DFT results

PBEsol run on Ge₅Hf₂Si₃ in I4̄m2 finished: V/N = 23.7 Å3/atom
rSCAN run on SiSn in P3̄m1 finished: density of states within about 0.2 eV of the Fermi energy = 0.216 states/eV per atom
PBE run on NiPt₃Si₈Ti₄ in Pm, -2% uniaxial strain parallel to [001] finished: calculated Eg = 0.00 eV
PBE run on hcp Mg in P63/mmc, at 1 GPa finished: (ρλ)_c = 8.908 10⁻¹⁶ Ω m²
SevenNet-l3i5 (machine-learned potential) run on Cu3Au-type Au₃Li, cell parameters taken from NiAu₃ finished: arithmetic mean of the Voigt and Reuss shear moduli = 25.17 GPa, E_Hill = 70.58 GPa, elastic stiffness coefficient c11 = 148.2 GPa, elastic stiffness coefficient c12 = 105.8 GPa, elastic stiffness coefficient c44 = 28.25 GPa, νH = 0.402
PBEsol run on Ge₃N₈Si₂Sn in Pm finished: minimum first-shell distance around Si = 1.702 Å, distance from Si to its farthest first-shell neighbor = 1.805 Å
LDA run on fcc Au (remark: doubtful) finished: density of states within about 0.2 eV of the Fermi energy = 0.279 states/eV per atom, elastic stiffness coefficient c11 = 217.0 GPa, elastic stiffness coefficient c12 = 189.0 GPa, νH = 0.438, polycrystalline longitudinal elastic wave velocity vl = 3.428 km/s [experimental value: C11 186 GPa (fcc), C12 157 GPa (single crystal, 298 K, adiabatic), Poisson's ratio 0.42 (hard drawn), longitudinal speed of sound 3240 m/s (293 K, hard-drawn)]
LDA run on monoclinic O₂Zr finished: unit-cell edge length a = 5.062 Å, b = 5.159 Å, lattice parameter c = 5.225 Å, D_calc = 6.082 g/cc, conventional-cell β = 99.47 degrees, distance from Zr to its farthest first-shell neighbor = 2.220 Å [experimental value: a = 5.147, b = 5.204, c = 5.313 Å (X-ray powder diffraction, on the paper's own axes), density 5.73 g/cm³ (monoclinic)]